First-principles data

We ran vdW-DF-C09 on CaCuAlSb2 (P3m1) and found that its density of states within about 0.2 eV of the Fermi level is 0.079 states/eV per atom.

When Cs2NaInCl6 (Fm-3m) is calculated with PET-OMAD-S+D3(BJ) (machine-learned potential), the volume is 27.5 Å³ per atom.

We ran DFT-PBE on an atomically thin sheet of ScSb3Se2Te4 (+4.8% in-plane uniaxial strain perpendicular to the shortest lattice vector) and found that its theoretical smallest direct gap is 0.814 eV.

We ran rigid-ion Morse (force field) on SrCaTi2O6 (I-42m) (+0.8% biaxial strain in the (001) plane) and found that its energy relative to the unstrained cell is 1.161 meV/atom and its mean in-plane stress, positive in tension is 1.977 GPa.

When BiI (Fm-3m) is calculated with r²SCAN+D3(BJ), the density of states within about 0.2 eV of the Fermi level is 0.819 states/eV per atom, the mean Fermi velocity is 10.82 10⁵ m/s and the energy relative to the C2/m structure is 668.0 meV/atom.

We ran PET-MAD-S 1.6 (machine-learned potential) on Y4Ti3SnO14 (R-3m) (sheared by +1.5% between the [1-100] and [11-20] axes) and found that its energy relative to the unstrained cell is 0.911 meV/atom and its shear stress is 1.639 GPa.

When MgCdZnO3 (P3m1) ((11-20)-plane biaxial strain: +2%, cell clamped out of plane) is calculated with DFT-PBEsol, the lowest optical phonon at the zone centre (negative if imaginary) is 89.60 cm⁻¹.

We ran DFT-PBE on HfS2O6 (Pa-3) and found that its hole mass (harmonic mean over directions) is 2.729 m_e.

We ran HSE06@PBE on MgZn3S4 (Pm) (uniaxial strain ε = -1.2% along [010]) and found that its theoretical band gap is 3.56 eV. When Zn0.75Mg0.25S (alloy, P63mc) is measured, the band gap is 3.95 eV (film, 300 K, optical transmission).

When NbCrN2 (Pmm2) (uniaxial strain ε = -1.2% along [001]) is calculated with DFT-PBEsol, the lattice constant a is 2.739 Å, the lattice constant b is 2.816 Å, the lattice constant c is 4.780 Å, the density is 7.787 g/cm³, the mean distance to the nearest neighbour is 2.092 Å and the shortest distance from N to its first shell of neighbours is 2.065 Å.

We ran PET-OMat-S (machine-learned potential) on Ta2WPtSi4 (Pm) and found that its shear modulus (Hill average) is 46.29 GPa and its Young's modulus (Hill average) is 128.7 GPa.

We ran SCAN on defect chalcopyrite ZnGa2S4 (+2% (001) biaxial strain) and found that its hole mass (harmonic mean over directions) is 0.504 m_e.